Simulation summary

Crystal & Symmetry & System & Method & Volume [Å³ per atom] & measured \\
\hline
trigonal Hg$_4$S$_3$Te$_5$Zn$_4$ & P3m1, No. 156 & +1.2% uniaxial strain parallel to [1$\bar{1}$00] & PET-MAD-S 1.6+D3(BJ) (machine-learned potential) & 27.9 & - \\
monoclinic ordered Hf$_{0.5}$Ti$_{0.5}$S$_2$ & P2$_1$/m, No. 11 & - & PET-OMat-S (machine-learned potential) & 19.0 & - \\
LiAlO2 & P63/mmc & - & PBEsol+D3(BJ) & 9.8 & LiAlO2 (P41212): volume = 10.43 Å³/atom (345 K, diffraction) \\
tetragonal Co$_2$FeNi & P4/mmm, No. 123 & - & EAM (force field) & 11.2 & - \\
rock-salt CNb & Fm$\bar{3}$m, No. 225 & - & PBEsol & 11.1 & volume = 11.16 Å³/atom (diffraction) \\
HfTiSi2 & P21/m & +1% uniaxial strain along [010] & LDA & 15.4 & - \\
orthorhombic CHf$_2$N & Pmmn, No. 59 & - & optB88-vdW & 12.1 & - \\
monoclinic ordered NbAs$_{0.25}$P$_{0.75}$ & C2, No. 5 & - & PET-OMat-S (machine-learned potential) & 16.6 & - \\
chalcopyrite CdGeP$_2$ & I$\bar{4}$2d, No. 122 & - & PBE & 23.4 & volume = 22.15 Å³/atom (diffraction) \\
rhombohedral CuNiTe$_2$ & R$\bar{3}$m, No. 166 & - & PET-OMat-S (machine-learned potential) & 19.6 & - \\
hexagonal MoS$_2$Te$_2$W & P$\bar{6}$m2, No. 187 & under 2 GPa & MACE-MPA-0+D3(BJ) (machine-learned potential) & 19.9 & - \\
trigonal S$_2$Se$_6$Sn$_3$Ti & P3m1, No. 156 & under 4.5 GPa & PET-MAD-S 1.6+D3(BJ) (machine-learned potential) & 22.1 & - \\